triclinic C12H20N2NiO12 (P-1) was studied in r²SCAN+U+rVV10, where its magnetisation equals 0.059 T. Within r²SCAN+U, tetragonal NiMnTeO6 (P42nm) is found to have a magnetisation of 0.63 T. Within r²SCAN+rVV10, orthorhombic Y10SiSb5 (Pmc21) is found to have a magnetisation of 0.034 T and a spin polarisation at Fermi level of 0.0 %. Within r²SCAN+U, Pu(SO4)2 (R3) is found to have a magnetisation of 0.26 T. Within r2SCAN, hexagonal ZrFe5 (P6/mmm) is found to have a magnetisation of 1.59 T and a spin polarisation at Fermi level of -30 %. Within r²SCAN+U, orthorhombic CsEuFeO3 (Cmcm) is found to have a magnetisation of 0.20 T and a spin polarisation at Fermi level of 100 %. Cs2Ac2US6 (C2/m) was studied in r²SCAN+rVV10, where its magnetisation equals 0.059 T. Within r2SCAN, Fe15Ni (Pm-3m) is found to have a magnetisation of 2.53 T and a spin polarisation at Fermi level of -60 %. orthorhombic La2Ni3Ga5 (Ibam) was studied in r2SCAN, where its magnetisation equals 0.018 T and its spin polarisation at Fermi level equals -5 %. Within r²SCAN+U, triclinic Mn2FeMoO6 (P1) is found to have a magnetisation of 0.42 T. orthorhombic Na3Sr2EuSb2As (Amm2) was studied in r²SCAN+rVV10, where its magnetisation equals 0.31 T. Within r2SCAN, hexagonal ScFeP (P-62m) is found to have a magnetisation of 0.13 T and a spin polarisation at Fermi level of -34 %. Within r²SCAN+rVV10, Pu2I3F (C2/m) is found to have a magnetisation of 0.66 T. Within r²SCAN+rVV10, Ba6P3S (P21/c) is found to have a magnetisation of 0.031 T and a spin polarisation at Fermi level of 90 %. Within r²SCAN+rVV10, monoclinic K2U2PuTe6 (C2/m) is found to have a magnetisation of 0.27 T and a spin polarisation at Fermi level of 100 %. trigonal HgMnSbI6 (P312) was studied in r²SCAN+U+rVV10, where its magnetisation equals 0.14 T and its spin polarisation at Fermi level equals -38 %. Within r2SCAN, hexagonal La15Ge9O (P63mc) is found to have a magnetisation of 0.043 T and a spin polarisation at Fermi level of 20 %. Within r2SCAN, cubic Zr2Co6B (Fm-3m) is found to have a magnetisation of 0.31 T and a spin polarisation at Fermi level of -85 %. triclinic Sr3Cr2O8 (P-1) was studied in r²SCAN+U, where its magnetisation equals 0.13 T. As measured, Sr3Cr2O8 (monoclinic, orbitally ordered, C2/c) has a saturation moment per atom of 0.1515 μB (single crystal, in a saturating field, 1.5 K, pulsed high-field magnetisation). Within r²SCAN+rVV10, monoclinic Rb2U2ZrSe6 (C2/m) is found to have a magnetisation of 0.20 T and a spin polarisation at Fermi level of 100 %. FrMn4O8 (C2/m) was studied in r²SCAN+U, where its magnetisation equals 0.054 T. Within r2SCAN, tetragonal WNi12Al3 (P4/mmm) is found to have a magnetisation of 0.072 T and a spin polarisation at Fermi level of -53 %. tetragonal VNiRh2 (P4/mmm) was studied in r2SCAN, where its magnetisation equals 0.16 T and its spin polarisation at Fermi level equals -52 %. tetragonal La2MgCoAl (P4/mmm) was studied in r2SCAN, where its magnetisation equals 0.052 T and its spin polarisation at Fermi level equals 0.0 %. Ba2VS4 (I4/mmm) was studied in r2SCAN, where its magnetisation equals 0.068 T and its spin polarisation at Fermi level equals 97 %. trigonal TaCrFe4 (P-3m1) was studied in r2SCAN, where its magnetisation equals 0.79 T and its spin polarisation at Fermi level equals 22 %. monoclinic Sr8P2N3 (C2/m) was studied in r²SCAN+rVV10, where its magnetisation equals 0.028 T and its spin polarisation at Fermi level equals 58 %. Within r²SCAN+rVV10, monoclinic K3AcNp2Te6 (C2/m) is found to have a magnetisation of 0.20 T. orthorhombic La5PdBi2 (Pnma) was studied in r²SCAN+rVV10, where its magnetisation equals 0.054 T and its spin polarisation at Fermi level equals 9 %. Within r2SCAN, Fe2RhPd2 (C2/m) is found to have a magnetisation of 1.35 T and a spin polarisation at Fermi level of -52 %. Ba12Au6Sn (Im-3) was studied in r2SCAN, where its magnetisation equals 0.004 T and its spin polarisation at Fermi level equals -3 %. Within r²SCAN+U, Na5V3F12 (P-62m) is found to have a magnetisation of 0.38 T and a spin polarisation at Fermi level of 100 %.